First-principles data

RbMnOF3 in Pbam, No. 55 was studied in PBE+U, where its magnetic moment equals 0.50 μB/atom.
Within DFT-PBEsol, cubic perovskite SrCrO3 in Pm-3m, No. 221 is found to have a magnetic moment of 0.00 μB/atom.
In the lab, MnCr2O4 (spinel, Fd-3m) shows a saturation moment per atom of 0.166 μB (0 K). Within DFT-PBEsol, MnCr2O4 (manganese chromium oxide) in I41md, No. 109 is found to have a magnetic moment of 0.00 μB/atom.
Within PBE+U, CsK2V2F9 in P63/mmc is found to have a magnetic moment of 0.29 μB/atom.
Within DFT-r2SCAN, BaCr2V2O8 (barium chromium vanadium oxide) in P1, No. 1 is found to have a magnetic moment of 0.61 μB/atom.
Within DFT-PBEsol, Na2MnCoAs2 (sodium manganese cobalt arsenide) in P-4m2, No. 115 ((110) biaxial strain, ε = -0.8%) (remark: doubtful) is found to have a magnetic moment of 0.23 μB/atom.
Re4Ni8Ga3Ge in R-3m was studied in DFT-PBE, where its magnetic moment equals 0.00 μB/atom.
A free-standing 2D crystal of ordered MnCl1.5Br1.5 was studied in PBEsol+U, where its magnetic moment equals 1.00 μB/atom.
Experimentally, BaFeO3 (cubic perovskite, Pm-3m) has a saturation moment per atom of 0.7 μB (powder, in a saturating field, magnetisation). cubic perovskite BaFeO3 (↑↓↑↓ spin stacking of (001) planes) was studied in DFT-PBE, where its magnetic moment equals 0.00 μB/atom.
Within DFT-PBEsol, Co3Au3Sn2 intermetallic in P-6m2, No. 187 (biaxially strained by +3% in the (0001) plane, cell otherwise fixed) is found to have a magnetic moment of 0.46 μB/atom.
Within DFT (LDA), CrVO3 in R3c (+4.5% shear strain between [1-100] and [11-20]) is found to have a magnetic moment of 0.20 μB/atom.
As measured, MnGe (P213) has a saturation moment per atom of 0.95 μB (B20, in a saturating field, 5 K, approximate; field-induced technical saturation above about 13 T, helimagnet, magnetization curves). Within DFT-PBE, B20 MnGe is found to have a magnetic moment of 1.00 μB/atom.
Experimentally, PtFe3 (Cu3Au (L1_2) type, ordered, Pm-3m) has a saturation moment per atom of 2.2 μB (extrapolated to 0 K, magnetization). PtFe3 intermetallic in P2/m, No. 10 was studied in optB88-vdW, where its magnetic moment equals 2.15 μB/atom.
Within PBE+U, beta-FeSO4 is found to have a magnetic moment of 0.00 μB/atom.
AgGeVO5 in C2/c, No. 15 was studied in DFT-r2SCAN, where its magnetic moment equals 0.00 μB/atom.
Within PBE+U, CaCu3V4O12 (calcium copper vanadium oxide) in C2/m, No. 12 is found to have a magnetic moment of 0.05 μB/atom.
Within DFT-PBE, Fe4IrPb7 intermetallic in Cm, No. 8 is found to have a magnetic moment of 0.00 μB/atom.
Within DFT-PBEsol, MnPt5Ni6 intermetallic in P4/mmm, No. 123 ((001) biaxial strain, ε = -1%) is found to have a magnetic moment of 0.70 μB/atom.
Ba2AsVO6 in Amm2 was studied in DFT-PBEsol (remark: doubtful: the k-mesh, or the interpolation on it, may be too coarse), where its magnetic moment equals 0.07 μB/atom.
Measurements on MnNi3 (Pm-3m) find a saturation moment per atom of 1.02 μB (Cu3Au type (L1_2)). Cu3Au-type MnNi3 was studied in WC, where its magnetic moment equals 1.16 μB/atom.
Within DFT-PBEsol, a free-standing 2D crystal of AlFeP2S6 (uniaxial Δa/a0 = +2.4%, with a the shortest lattice vector) is found to have a magnetic moment of 0.30 μB/atom.
Within DFT (LDA), MnFe2Pd3 intermetallic in P2/m, No. 10 is found to have a magnetic moment of 1.76 μB/atom.
Within DFT-PBE, Mn2CoP (manganese cobalt phosphide) in I-4, No. 82 is found to have a magnetic moment of 1.52 μB/atom.
VW2NbS8 (vanadium tungsten niobium sulfide) in Pmm2, No. 25 ((010) biaxial strain, ε = -1.5%) was studied in PBE+D3(BJ), where its magnetic moment equals 0.00 μB/atom.
ordered Ta0.5Nb0.5MoCo4 in P3m1, No. 156 (uniaxial [1-100] strain of -1%) was studied in DFT-PBEsol (remark: doubtful), where its magnetic moment equals 0.08 μB/atom.
CaCo2C2O7 in R32, No. 155 was studied in DFT-r2SCAN, where its magnetic moment equals 0.00 μB/atom.
Within DFT-HSE06, Ca2TiVO6 (calcium titanium vanadium oxide) in P4/mmm, No. 123 (at 1.5 gigapascals) (remark: doubtful) is found to have a magnetic moment of 0.10 μB/atom.
Within DFT-r2SCAN, MnS (manganese sulfide) in P63/mmc, No. 194 (at 2.5 gigapascals) is found to have a magnetic moment of 0.00 μB/atom.
MnFe2Pt9 intermetallic in P4/mmm, No. 123 was studied in DFT (LDA), where its magnetic moment equals 1.03 μB/atom.
Measurements on BiMnO3 (monoclinic distorted perovskite, C2/c) find a saturation moment per atom of 0.784 μB (magnetization). BiMnO3 in R3m was studied in LDA+U, where its magnetic moment equals 0.80 μB/atom.
Co3Pt2Cu3 intermetallic in P-4m2, No. 115 (uniaxial strain ∥ [001]: +2.25%, transverse dimensions constant) was studied in DFT-PBEsol, where its magnetic moment equals 0.76 μB/atom.
Within DFT-PBEsol, La2FeCoO6 in P-1 is found to have a magnetic moment of 0.50 μB/atom.